Simulation summary

r2SCAN meta-GGA run on Al2Pd3Zn (space group P4/mmm), on the lattice of Mg2Pd3Zn finished: ⟨dNN⟩ = 2.675 angstrom, mean Al-site bond distance (CN = 14) = 2.863 angstrom
r²SCANh run on ScSbNi2O6 (space group #146), -1.5% biaxial strain parallel to (11-20) (remark: not the ground state) finished: highest spin moment of any atom = 1.709 Bohr magnetons [lab value: unstrained ScSbNi2O6 (R3): ordered moment 1.72 μB (for Ni, 4 K, neutron powder diffraction)]